Simulation summary

PBEsol gives Co8Sn [I4/mmm] a computed band gap of 0.00 eV. r²SCAN gives tetragonal IrAl5 [I4/mcm] a computed band gap of 0.00 eV. HSE06 gives LiAlS2 [I-42d] a computed band gap of 4.60 eV. HSE06 predicts that tetragonal YPt3B [P4mm] has a computed band gap of 0.00 eV. HSE06 predicts that rhombohedral ordered Sc0.5In0.5N [R3m] has a computed band gap of 1.93 eV. In experiments on MgO (rock-salt, Fm-3m), the band gap is 8.0 eV (approximate value). HSE06 predicts that tetragonal MgO [P42/mnm] has a computed band gap of 5.12 eV. DD-RSH-CAM predicts that monoclinic Mg4TaNbN6 [Cm] has a computed band gap of 4.66 eV. DSH gives monoclinic PbCu2SiSe2Te2 [C2] a computed band gap of 1.73 eV. HISS+SOC predicts that tetragonal AcZn2PN4 [I-42m] has a computed band gap of 3.44 eV. HSE06 predicts that tetragonal TiSiC2 [P-4m2] ([110] axis strained uniaxially by -0.5%) has a computed band gap of 1.63 eV. Experiment gives ScPb2NbO6 (alloy, Pm-3m) a band gap of 3.2 eV (optical absorption edge). LDA predicts that ScPb2NbO6 [Amm2] has a computed band gap of 2.70 eV. When In0.5Al0.5P (alloy, F-43m) is measured, the smallest direct gap is 2.69 eV (film, 5 K). HSE06 predicts that tetragonal ordered In0.5Al0.5P [I-42d] (+3% (001) biaxial strain) has a computed band gap of 2.02 eV. HSE06 gives orthorhombic Rb3AgI4 [Cmmm] a computed band gap of 3.63 eV. HISS gives cubic CuBC4N4 [P-43m] (-2.4% (001) biaxial strain) a computed band gap of 5.40 eV. Experiment gives unstrained Au3Cu (ordered L1_2, Pm-3m) a band gap of 0 eV (metallic, no gap). WC gives L12-ordered Au3Cu (-4.5% [111] uniaxial strain, lateral dimensions fixed) a computed band gap of 0.00 eV. Measurements on unstrained Ca2Si (Pnma) find a band gap of 0.9 eV (298 K, from conductivity slope or optical absorption edge, not stated which). M05 predicts that Ca2Si [Fm-3m] (+4.5% uniaxial strain along [001], other dimensions held) has a computed band gap of 1.59 eV.